First-principles data

- NiGeTeO6 (space group P-31c): r2SCAN+U+rVV10 volume per atom 10 Å³/atom
- (100) AuO surface (space group C2/m): DFT-r2SCAN VBM depth below vacuum 5.4 eV
- RbLuW2O8 (space group P-3m1), neutral V_W defect: DFT-r2SCAN change in net magnetic moment per vacancy 0.00 μ_B
- Ba2ThS4 (space group I-42d): DFT-r2SCAN net magnetization 0.0 Bohr magnetons per atom
- PrNiBi (space group F-43m), compare: mixture: BEEF-vdW against the same mixture relaxed again ΔE vs. competing-phase mixture (BEEF-vdW) -10 meV per atom
- BaCa2I6 (space group P-31m): DFT-r2SCAN ρ 3.90 g/cm³, energy above the convex hull of competing phases 34 meV per atom, cohesive energy 3.43 eV atom⁻¹
- Nb4As3 (space group Cmcm): DFT-PBEsol volume per atom 17 Å³/atom; vs observed: volume 17.33 Å³/atom (diffraction)
- CuGaTeS (space group I212121): DFT-HSE06 theoretical minimum direct band gap 1.36 eV
- GaSb-I: DFT (LDA) compression modulus 56 GPa; vs observed: bulk modulus 57 GPa (zincblende)
- MgO (space group Fm-3m), interstitial C: r2SCAN, against HSE06's band edges EC − ED 3.62 eV, acceptor level position above Ev 5.33 eV, depth of the deepest CTL from the closest band edge 2.93 eV
- (10-11) LaAu2 surface (space group P6/mmm): DFT-r2SCAN specific surface energy 0.8 J/m²
- Ag7Sn (space group Fm-3m): r2SCAN+rVV10 ρ 10.30 g/cm³, energy above the convex hull of competing phases 2 meV per atom, cohesive energy 3.20 eV atom⁻¹, DOS at EF 0.20 per eV per atom
- Ca3AlN3 (space group P21/c): DFT-HSE06 theoretical minimum direct band gap 3.84 eV
- LiCo5Al6 (space group Cmmm): DFT-r2SCAN volume per atom 12 Å³/atom
- Ba6PtTi5O18 (space group P3m1), (11-20) surface: r2SCAN+rVV10 specific surface energy 1.3 J/m²
- YVO4 (space group Cmcm): DFT-r2SCAN ρ 3.78 g/cm³, energy above the convex hull of competing phases 97 meV per atom, cohesive energy 6.56 eV atom⁻¹; vs observed: YVO4 (I41/amd): density 4.22 g/cm³ (298 K)
- Ti2Ge3Si (space group C2221): DFT-r2SCAN enthalpy of formation -0.4 eV atom⁻¹
- Hf2ReB2 (space group P4/mbm), (201) surface: DFT-r2SCAN specific surface energy 3.1 J/m²
- Cr3Ni7 (space group C2/m): DFT-r2SCAN enthalpy of formation 0.0 eV atom⁻¹
- RbTaI6 (space group R-3): DFT-HSE06 theoretical band-gap energy 1.7 eV
- BaZn2O3 (space group Immm): derived from HSE06, and from the study of self-trapping (r2SCAN, with the carrier's self-interaction removed), with any spin-orbit correction theoretical bandgap with any SOC correction, minus the depth of the hole polaron level 2.11 eV
- Ga2Se5 (space group C2/c), without spin polarization: r2SCAN+rVV10 volume per atom 25 Å³/atom
- (211) Cu3AlSe4 surface (space group I-42m): r2SCAN+rVV10 specific surface energy 0.7 J/m²
- CeOsPN (space group P4/nmm): DFT-r2SCAN proportion of the equilibrium crystal habit covered by {001} faces 12.1 %